DFT results

We ran r2SCAN on L12 AuCu3 and found that its bulk modulus K is 161 GPa. Experimentally, it has a bulk modulus of 152 GPa. We ran HSE06 on V4Pd (Fmmm) (at 12 GPa) and found that its bulk modulus K is 252 GPa. We ran MACE-MPA-0 (machine-learned potential) on Sr3Ga2O6 (R-3c) and found that its bulk modulus K is 66 GPa. We ran PET-OMAD-S (machine-learned potential) on AlInS2 (R3m) and found that its bulk modulus K is 61 GPa. We ran rVV10 on NbSn3SSe7 (P3m1) and found that its bulk modulus K is 36 GPa. When VAg6In (P4/mmm) is calculated with PBEsol (remark: not the ground state), the bulk modulus K is 111 GPa. When MgAl2HfO6 (R3) is calculated with PBEsol, the bulk modulus K is 190 GPa. We ran PBEsol on PtNi2CuAl4 (P4mm) and found that its bulk modulus K is 167 GPa. We ran PET-OMat-S (machine-learned potential) on WPt4Cu3 (I4/mmm) and found that its bulk modulus K is 203 GPa. When Mn2Mo3Pt2Ni3 (P4/mmm) (on the lattice of Mn2Fe3Pt2Ni3) is calculated with PBEsol, the bulk modulus K is 288 GPa. When PbSnGePAs (P1) is calculated with PBEsol (remark: doubtful: it relaxed to a cell whose proportions differ from the given one's by over 8%), the bulk modulus K is 47 GPa. When HgPb2SnTe4 (P2/m) is calculated with MACE-MPA-0 (machine-learned potential), the bulk modulus K is 38 GPa.